Task: estimate the HSE06 result for Sc4AlN5 in I4/m.
Answer: theoretical smallest direct gap 2.264 eV

Task: estimate the HSE06 result for monoclinic Al$_{5}$N$_{3}$As$_{2}$ in No. 5.
Answer: theoretical smallest direct gap 1.980 eV

Task: estimate the rVV10 result for monoclinic Ge$_{2}$H$_{7}$NS in No. 9.
Answer: theoretical smallest direct gap 2.590 eV

Task: estimate the PBEsol+D3 result for SO3 in P-421c (at 2 GPa).
Answer: theoretical smallest direct gap 5.941 eV

Q: What does HSE06 give for tetragonal BaSrCa$_{2}$Te$_{8}$ in No. 89?
A: The theoretical smallest direct gap is 1.616 eV and the hole mass (harmonic mean over directions) is 0.329 m_e.

Q: What does HSE06 give for trigonal Al$_{2}$WO$_{6}$ in No. 162?
A: The theoretical smallest direct gap is 4.316 eV.

Q: What does HSE06 give for rhombohedral Sc$_{2}$C$_{3}$N$_{6}$ in No. 167 (at 10 GPa)?
A: The theoretical smallest direct gap is 4.546 eV.

Task: estimate the rev-vdW-DF2 result for β-GaSe (-1% uniaxial strain along [0001]).
Answer: theoretical smallest direct gap 0.628 eV
When unstrained GaSe (P63/mmc) is measured, the smallest direct gap is 1.97 eV (powder, diffuse reflectance).

Task: estimate the HSE06 result for rhombohedral Li$_{3}$SbS$_{3}$ in No. 148 (+2% biaxial strain in the (0001) plane).
Answer: theoretical smallest direct gap 2.958 eV

Task: estimate the vdW-DF2 result for In3GaSe3S in R3m.
Answer: theoretical smallest direct gap 0.339 eV

Q: What does HSE06 give for a 2D slab of ScGeBiTe$_{4}$ (+0.5% biaxial strain in its plane)?
A: The theoretical smallest direct gap is 1.259 eV, the hole mass (harmonic mean over directions) is 0.425 m_e, the energy relative to the unstrained cell is 0.331 meV/atom and the mean in-plane stress, positive in tension is 0.569 N/m.

Task: estimate the HSE06 result for a 2D slab of Sn$_{4}$Se$_{3}$Te.
Answer: theoretical smallest direct gap 0.974 eV and hole mass (harmonic mean over directions) 0.082 m_e

Task: estimate the PBEsol result for rhombohedral SnC in No. 160.
Answer: theoretical smallest direct gap 0.819 eV

Task: estimate the HSE06 result for Ag2InBiI6 in R3.
Answer: theoretical smallest direct gap 2.416 eV and hole mass (harmonic mean over directions) 0.462 m_e

Q: What does HSEsol give for tetragonal Mg$_{3}$Hg$_{2}$Se$_{5}$ in No. 119?
A: The theoretical smallest direct gap is 1.324 eV.

Q: What does HSE06+D3(BJ) give for tetragonal LuOI in No. 129?
A: The theoretical smallest direct gap is 4.479 eV.